Crystal	Symmetry	System	experimental value	Method	Remark	Result
AuRb₅O₂Po	P4/mmm, tetragonal	neutral rubidium antisite on the gold site, 36-atom simulation cell	-	MS1	-	calculated largest gap near E_F 0.827 eV; calculated energy gap between occupied and unoccupied states 0.827 eV
TiSr₂O₃F₂	P4/nmm, tetragonal	vanadium replacing titanium, 25% V doping	undoped TiSr2O3F2 (P4/nmm): band gap = 3.36 eV (powder, 295 K, diffuse reflectance)	HSE06	-	calculated largest gap near E_F 2.722 eV; calculated energy gap between occupied and unoccupied states 2.722 eV; M_tot per cell 1 μB; max. atomic spin moment m_s 0.771 μB
YGe₂NbO₈	I4̄m2, tetragonal	-	-	r2SCAN	-	calculated largest gap near E_F 3.367 eV; calculated energy gap between occupied and unoccupied states 3.367 eV
Ge₂As₂Te₅	P3̄m1, trigonal	antimony replacing arsenic, sublattice concentration 1/8	-	SOGGA	-	calculated largest gap near E_F 0.266 eV; calculated energy gap between occupied and unoccupied states 0.266 eV
CsGeBiBr₆	P312, trigonal	selenium replacing bromine, sublattice concentration 1/18	-	PBEsol	-	calculated largest gap near E_F 1.886 eV; calculated energy gap between occupied and unoccupied states 0.264 eV
GeS2	Pc	-	GeS2 (amorphous): optical gap = 3.2 eV (298 K, approximate)	HSE06	-	calculated largest gap near E_F 3.638 eV; calculated energy gap between occupied and unoccupied states 3.638 eV
ZnGaInO₄	R3m, rhombohedral	rhenium replacing zinc, sublattice concentration 1/4	undoped ZnGaInO4 (R-3m): band gap = 3.27 eV (powder, optical gap)	HSE06	-	calculated largest gap near E_F 2.784 eV; calculated energy gap between occupied and unoccupied states 0.000 eV
ordered InP₀.₂₅As₀.₂₅Sb₀.₅	P4̄m2, tetragonal	-	-	HSE06	-	calculated largest gap near E_F 0.211 eV; calculated energy gap between occupied and unoccupied states 0.211 eV
thortveitite-type Sc₂Ge₂O₇	-	rhenium replacing germanium, sublattice concentration 1/6	-	ωB97X	doubtful	calculated largest gap near E_F 7.343 eV
CdTlSbCl₆	P312, trigonal	neutral interstitial hydrogen atom, 27-atom simulation cell	-	HSE06	doubtful	calculated largest gap near E_F 2.005 eV
ZnO	F4̄3m, cubic	tellurium replacing oxygen, sublattice concentration 1/16	undoped ZnO (zinc blende, F-43m): band gap = 3.27 eV	HSE06	-	calculated largest gap near E_F 1.613 eV; calculated energy gap between occupied and unoccupied states 1.613 eV
MnSc₂TeO₈	Cmmm, orthorhombic	neutral missing oxygen atom (next to 1 Mn and 2 Sc), 24-atom simulation cell	-	DD-PBE0	-	calculated largest gap near E_F 2.454 eV; calculated energy gap between occupied and unoccupied states 2.454 eV; M_tot per cell 8 μB; max. atomic spin moment m_s 3.432 μB